Computed values

BaGeO2S (P4/mmm), under an applied pressure of 10 GPa | PBE | volume 15 Å3/atom
PdHfSi (Pnma) | PBEsol | volume 16 Å3/atom [observed: volume = 16.05 Å³/atom (diffraction)]